First-principles data

When CeO (Fm-3m) is calculated with PBE, the net magnetic moment μ is 0.00 μB/atom. We ran r²SCAN on Rb2Pt3Tl5 (P6/mmm) and found that its enthalpy of formation is -0.21 eV/atom. We ran golden rule on k·p from HSE with spin-orbit coupling, exact exchange interpolated by composition on GaIn3As4 strained by −1.6% and found that its radiative coefficient B is 0.843 10⁻¹⁰ cm³/s. When RaSeS (C2/m, #12) is calculated with r²SCAN+rVV10, the enthalpy of formation is -1.54 eV/atom. We ran r²SCAN on LaPd3B (Pm-3m, #221) and found that its net magnetic moment μ is 0.00 μB/atom. When LaBiO2Te (I4mm, #107) is calculated with HSE06, the theoretical smallest direct gap is 1.85 eV. When 15% WS2-alloyed MoS2:P (N_P = 10^17.85 cm⁻³, T_growth = 650 °C, anion share = 0.62) is calculated with VASP (PBEsol with hybrid band edges), the log10 of the free hole concentration p in cm⁻³ is 16.37, the base-10 logarithm of the equilibrium solubility in cm⁻³ is 17.02 and the chemical-potential supersaturation is 0.262 eV. We ran our DFT code (r²SCAN) on a crystal of BAs grown at anion share 1 and a temperature of 900 °C, with beryllium doping of 10^19.75 per cm³ (remark: in holes, at the solubility limit) and found that its log10 of the maximum achievable doping in cm⁻³ is 19.52. When Na2ThAs2 (P-3m1, #164) is calculated with r²SCAN, the enthalpy of formation is -1.05 eV/atom. We ran r²SCAN on Lu4Pd3 (I4/mmm, #139) and found that its volume is 21.5 Å^3/atom. We ran HSE06 on TlBa2TaO6 (Fm-3m, #225) and found that its theoretical smallest direct gap is 4.33 eV. When a (0001) slab of CaCu5-type GdCu5 is calculated with RPBE, the RPBE energy barrier for dissociative chemisorption of NH3(g) is 0.37 eV, the RPBE activation energy for NH3* dissociation is 0.96 eV, the NH3 dissociation TS energy (RPBE) is 0.37 eV, the RPBE molecular adsorption energy of NH3 is -0.59 eV and the RPBE energy of NH3 fragments coadsorbed on neighboring sites is -0.40 eV. When Tm2Ge2O7 (C2/m, #12) is calculated with r²SCAN, the enthalpy of formation is -2.88 eV/atom. When K2HfO3 (Pnma, #62) is calculated with HSE06, the volume is 17.9 Å^3/atom. We ran HSE06 on GaOCl (Pca21, #29) and found that its theoretical energy band gap is 4.34 eV. When Pt6Pb2P (I4/mmm, #139) is calculated with r²SCAN, the net magnetic moment μ is 0.00 μB/atom. When the (100) surface of TlSe-type InGaTe2 (I4/mcm) is calculated with r²SCAN+rVV10, the specific surface energy is 0.31 J/m2. We ran r²SCAN+rVV10 on ZrF (R-3m, #166) and found that its net magnetic moment μ is 0.00 μB/atom. When KGeIO6 (P312) is calculated with r²SCAN, the net magnetic moment μ is 0.00 μB/atom. When Rb2Li3InS4 (P42/nnm) is calculated with r²SCAN, the theoretical smallest direct gap is 3.10 eV. We ran VASP (RPBE) on Os(0001) at 100 °C and 100 Pa and found that its energy change of the most favourable swap with the second atomic layer is 0.00 eV, its activation energy for OH + H is 0.95 eV and its decimal logarithm of the time required for cleaning, in s is 6.71. When YBiO2Cl2 (P4/nmm, #129) is calculated with r²SCAN+D4, the minimum splitting between the top two valence bands near the VBM is 0.00 eV, the hole effective mass in the lightest direction is 0.72 m_e and the splitting between the top two valence bands at the VBM is 0.11 eV. When Mg(HSeO3)2 (P21/c) is calculated with a hybrid's calculation of manganese's light (HSE06 ΔSCF on r²SCAN+U's structure, scaled to measurement), the photon energy of Mn(II) emission is 1.59 eV. When a (10-1) slab of Bi2InS4Cl (C2/m, #12) is calculated with vdW-DF3-opt2, the specific surface energy is 0.29 J/m2.